With DFT-HSE06, we obtain for Ca2Cu4Te3Se [Cm] a volume of 23.2 Å³/atom.
With rev-vdW-DF2, we obtain for HfBaAs2 [R-3m] a bulk modulus of 67 GPa.
Calculations on NiCu2In4 [R-3m] (on the lattice of NiAu2In4) with DFT-HSE06 yield a lowest optical phonon at the zone centre (negative if imaginary) of 55.85 cm⁻¹.
Calculations on CuNO3 [R-3c] with DFT-PBEsol yield a mean electron effective mass of 1.42 m_e.
With DFT-PBEsol, we obtain for AlPd [Pmmn] (keeping the NiAl lattice) (remark: without LO-TO splitting) a highest zone-center phonon frequency of 438 cm-1.
Calculations on InGa4As4Sb [R3m] with DFT (LDA) yield a formation energy of -0.22 eV/atom.
Calculations on Ga3AlSc4 [Cm] with PET-OMat-S (machine-learned potential) yield an elastic Debye temperature of 327.6 K.
With DFT-r2SCAN, we obtain for B6Si [R-3m] a lowest optical phonon at the zone centre (negative if imaginary) of 212.3 cm⁻¹.
Calculations on V2InLuO8 [I-4] with PBEsol+U (remark: doubtful) yield a mean electron effective mass of 1.95 m_e.
Calculations on hcp Cd [P63/mmc] with SOGGA yield a volume of 20.7 Å³/atom. Experimentally, it has a volume of 21.59 Å³/atom (diffraction).
With DFT-r2SCAN, we obtain for AlBP2 [P3m1] (-2% [11-20] uniaxial strain) an energy relative to the unstrained cell of 4.095 meV/atom and a uniaxial stress, positive in tension of -4.112 GPa.
With MACE-MPA-0 (machine-learned potential), we obtain for Pt3CoSi8 [Pm-3m] a volume of 15.6 Å³/atom.